Calculated properties

crystal, symmetry, functional, volume per atom [Å³/atom], measured
tetragonal MnIr₅Ga₄, P4/mmm, r²SCAN, 13.9, -
triclinic K₂Bi₂SeS₃, P1, r²SCAN+rVV10, 29.9, -
cubic Rb₂Pb₂O₃, I2₁3, r²SCAN, 24.1, -
monoclinic Ca₃Ga₂Sn₂, C2/m, r²SCAN, 27.0, -
tetragonal Ti₂Cu₃, I4/mmm, r²SCAN, 13.6, volume 13.77 Å³/atom (diffraction)
monoclinic K₃USn₂Te₆, C2/m, r²SCAN+rVV10, 35.9, -
hexagonal Au₃In, P6₃/mmc, r²SCAN, 18.4, Au3In (Pmmn): volume 17.98 Å³/atom (diffraction)
C9H18N2O2, P-1, r²SCAN+rVV10, 8.0, -
Sr2TmWO6, C2/m, r²SCAN+U, 13.7, -
monoclinic Pd₆AgZn, C2/m, r²SCAN, 15.0, -
Ba2InCmTe5, Cmc21, r²SCAN+rVV10, 36.6, -
monoclinic C₈H₂₀AuF₆N₄P, C2/m, r²SCAN+rVV10, 8.9, "volume 9.40 Å³/atom (90 K, diffraction)"